CdF2 [P42/mnm] by HSE06@PBE → computed band gap E_g 4.82 eV [lab value: CdF2 (Fm-3m): band gap = 7.8 eV (an indirect gap, at an unstated temperature)]